PBE gives ErRhPb (P-62m) (remark: 4f moments left out) a net magnetization of 0.00 μB per atom.
PBE predicts that Ba2SrMoO6 (Fm-3m) has a net magnetization of 0.00 μB per atom.
r²SCAN gives La<sub>5</sub>CoGe<sub>3</sub> (P6<sub>3</sub>/mcm) a net magnetization of 0.00 μB per atom.
r²SCAN predicts that TbO(OH) (P-42<sub>1</sub>m) (remark: 4f moments left out) has a net magnetization of 0.00 μB per atom.
r²SCAN+rVV10 predicts that NaNi2Se4 (C2/m) (remark: the magnetic order is undecided) has a net magnetization of 0.14 μB per atom.
r²SCAN+rVV10 gives RbCrSb (P4/nmm) a net magnetization of 1.33 μB per atom.
r²SCAN+rVV10 predicts that LiAlSbI<sub>7</sub> (P2<sub>1</sub>) has a net magnetization of 0.00 μB per atom.
r²SCAN+U gives Sr<sub>3</sub>Mn<sub>2</sub>O<sub>7</sub> (I4/mmm) a net magnetization of 0.00 μB per atom.
r²SCAN+rVV10 gives La<sub>3</sub>Cu<sub>3</sub>Bi<sub>4</sub> (I-43d) a net magnetization of 0.00 μB per atom.
r²SCAN gives RbNiF<sub>4</sub> (I4/mcm) (remark: the magnetic order is undecided) a net magnetization of 0.17 μB per atom.
r²SCAN predicts that Fe<sub>2</sub>OCl<sub>4</sub> (P-1) has a net magnetization of 0.00 μB per atom.
r²SCAN+D4 predicts that HgCN<sub>2</sub> (P2<sub>1</sub>/c) has a net magnetization of 0.00 μB per atom.
PBEsol gives IrOs<sub>2</sub>O<sub>6</sub> (P4<sub>2</sub>/mnm) a net magnetization of 0.00 μB per atom.
r²SCAN+rVV10 predicts that Tl<sub>2</sub>Sn<sub>2</sub>Te<sub>3</sub> (I2<sub>1</sub>3) has a net magnetization of 0.00 μB per atom.
r²SCAN predicts that K<sub>2</sub>Li<sub>4</sub>Te<sub>3</sub> (I4/mmm) has a net magnetization of 0.00 μB per atom.
HSE06 gives rock-salt YSb (Fm-3m) a net magnetization of 0.00 μB per atom.
r²SCAN+U gives Na<sub>3</sub>Ni<sub>4</sub>(BO<sub>3</sub>)<sub>4</sub> (R3) a net magnetization of 0.00 μB per atom.
r²SCAN+D4 predicts that As<sub>4</sub>O<sub>4</sub>Cl<sub>12</sub> (P-1) has a net magnetization of 0.00 μB per atom.
r²SCAN predicts that CuFeO<sub>2</sub> (Pna2<sub>1</sub>) has a net magnetization of 0.00 μB per atom. As measured, CuFeO2 (delafossite, rhombohedral, R-3m) has a saturation moment per atom of 1.25 μB (powder, in a saturating field, 8 K, pulsed-field magnetization).
r²SCAN gives ScMoReOs (F-43m) a net magnetization of 0.00 μB per atom.
r²SCAN gives Ta8Ir (R-3) a net magnetization of 0.00 μB per atom.
r²SCAN gives Rb2TaBr6Cl (Fd-3m) a net magnetization of 0.00 μB per atom.
r²SCAN+rVV10 predicts that La2TaReN6 (R3) has a net magnetization of 0.00 μB per atom.
r²SCAN+rVV10 predicts that BaRh<sub>2</sub>Sb (P6<sub>3</sub>/mmc) has a net magnetization of 0.00 μB per atom.